| formula | space group | case | functional | remark | result | lab value |
|---|---|---|---|---|---|---|
| CrCuS2 | P6_3/mmc, no. 194 | - | vdW-DF | - | hole mass (harmonic mean over directions) 1.370 m_e; largest spin moment on one atom 2.807 μB | CrCuS2 (R3m): ordered moment = 2.37 μB (for Cr, by neutron diffraction) |
| stishovite (SiO2) | P4_2/mnm, no. 136 | - | GW (G0W0 from PBEsol) | - | calculated smallest direct gap 8.180 eV | optical gap = 8.75 eV (single crystal, 290 K, optical absorption threshold) |
| Sr2LaRuO6 | P4/mmm | on the lattice of Sr2ScRuO6 | DFT (PBEsol) | - | density of states within about 0.2 eV of the Fermi level 0.658 states/eV per atom | - |
| SiS2 | C2/m, no. 12 | - | SOGGA | - | elastic Debye temperature 536.5 K | - |
| RbKMoCl4Br2 | C2 | -2.4% uniaxial strain along [001] | DFT (PBEsol) | - | density of states within about 0.2 eV of the Fermi level 0.592 states/eV per atom; spin polarisation near the Fermi level 100 %; largest spin moment on one atom 1.423 μB; energy relative to the unstrained cell 0.942 meV/atom; uniaxial stress, positive in tension -0.445 GPa | - |
| CuAgNa2Te2 | P-6m2, no. 187 | - | mBEEF | - | hole mass (harmonic mean over directions) 0.141 m_e | - |
| SnSi3O8 | C2 | - | rigid-ion Morse (force field) | - | bulk modulus 10 GPa | - |
| YBrClI | P-1, no. 2 | uniaxial [010] strain of +1%, laterally clamped | rVV10 | - | hole mass (harmonic mean over directions) 3.769 m_e; energy relative to the unstrained cell 0.661 meV/atom; uniaxial stress, positive in tension 0.675 GPa | - |
| CuYS2 | C2/m, no. 12 | - | mTASK | - | mean electron mass 0.92 electron masses | - |
| GaInSc3N5 | Imm2, no. 44 | - | MACE-MPA-0 (machine-learned potential) | - | volume 11.4 Å³ per atom | - |
| RuMnSi | Cm, no. 8 | - | DFT (PBEsol) | - | mean distance from the Ru site to its 8 nearest neighbours 2.499 Å | - |
| ZnRhSr2N | P4/mmm, no. 123 | - | MACE-MPA-0 (machine-learned potential) | - | volume 23.0 Å³ per atom | - |
| Al4NiRu2 | R-3m, no. 166 | - | DFT (r2SCAN) | - | density 6.174 g/cm³; mean distance to the nearest neighbour 2.490 Å; lattice constant a 4.168 Å; lattice constant c 19.77 Å; mean distance from the Ni site to its 14 nearest neighbours 2.703 Å | - |
| Mn5Si2Al | I4/mmm, no. 139 | - | DFT (PBEsol) | - | net moment 0.65 μB per atom | - |
| ZrCo5NiGe6 | Cmm2 | -2% biaxial strain in the (010) plane | DFT (r2SCAN) | - | density of states within about 0.4 eV of the Fermi level 0.568 states/eV per atom; spin polarisation near the Fermi level 2.56 %; largest spin moment on one atom 0.435 μB; mean in-plane stress, positive in tension -5.904 GPa | - |
| Ni2Se3 | R-3, no. 148 | (0001) plane strained biaxially by -1% | hybrid DFT (HSE06) | - | calculated band gap 0.00 eV | - |
| C8H6O4 | P-1 | at 2 GPa | HSE06+D3(BJ) | - | lowest optical phonon at the zone centre (negative if imaginary) 74.82 cm⁻¹ | - |
| Nb7Sn | I4/mmm | - | MACE-MPA-0 (machine-learned potential) | - | shear modulus (Hill average) 38.83 GPa; Young's modulus (Hill average) 108.6 GPa; elastic constant C11 232.6 GPa; elastic constant C12 171.4 GPa; elastic constant C13 145.8 GPa; elastic constant C33 214.8 GPa | - |
| alpha-PbO2-type SnO2 | - | biaxially strained by -4.5% in the (100) plane, cell otherwise fixed | SCAN | - | onset of strong absorption (10 per μm) 4.819 eV; reflectance at 589 nm 10.80 %; refractive index at 589 nm 1.979; extinction coefficient at 589 nm 0.000; refractive index at 193 nm 2.218; extinction coefficient at 193 nm 0.354 | unstrained SnO2 (P42/mnm): refractive index = 2.09 (at 589 nm) |
| Au2Mo | Immm, no. 71 | - | WC | doubtful: it includes the strain energy of another functional's geometry | energy of formation 0.33 eV per atom | - |
| NiIrLaCa | Amm2, no. 38 | - | PET-OMat-S (machine-learned potential) | without LO-TO splitting | top optical phonon 192 cm⁻¹ | - |
| Ga5AlIn2P6Sb2 | Pm, no. 6 | - | PBEsol0 | - | calculated band gap 0.98 eV | - |
| Ga4GeSb2Te | Fmm2, no. 42 | Fmm2 ordered phase | DFT (r2SCAN) | - | hole mass (harmonic mean over directions) 0.071 m_e; energy relative to the I-42m order 11.67 meV/atom | - |
| AlBN2 | P-4m2, no. 115 | biaxially strained by +3% in the (110) plane, cell otherwise fixed | GLLB-SC | - | mean electron mass 0.45 electron masses | - |
| Ba2VInAl2S8 | P-42m | - | MS0 | - | largest spin moment on one atom 1.873 μB | - |
| SnTi2N | P6_3/mmc, no. 194 | - | DFT (PBEsol) | - | density of states within about 0.2 eV of the Fermi level 0.729 states/eV per atom | - |
| ZnHgTe2 | P6_3mc, no. 186 | - | Stillinger-Weber (force field) | - | volume 30.9 Å³ per atom | - |
| SrMg3PbN4 | Cm | +3% uniaxial strain along [001], other dimensions held | DFT (r2SCAN) | - | mean electron mass 0.16 electron masses | - |
| Ti5Co4Ta | P4/mmm, no. 123 | - | SevenNet-0 (machine-learned potential) | doubtful: it relaxed to a cell whose proportions differ from the given one's by over 8% | volume 14.1 Å³ per atom | - |
| SnRuLa3 | Fmmm, no. 69 | - | DFT (r2SCAN) | - | density 7.457 g/cm³; mean distance to the nearest neighbour 2.972 Å; lattice constant a 6.931 Å; lattice constant b 10.02 Å; lattice constant c 16.32 Å; mean distance from the Sn site to its first shell of neighbours 2.859 Å | - |
| InCuAu2 | P4/mmm, no. 123 | - | MACE-MPA-0 (machine-learned potential) | - | bulk modulus 105 GPa | - |
| Al2In3B3P8 | P222, no. 16 | biaxially strained by +2% in the (010) plane, cell otherwise fixed | M08-HX | - | calculated smallest direct gap 3.322 eV | - |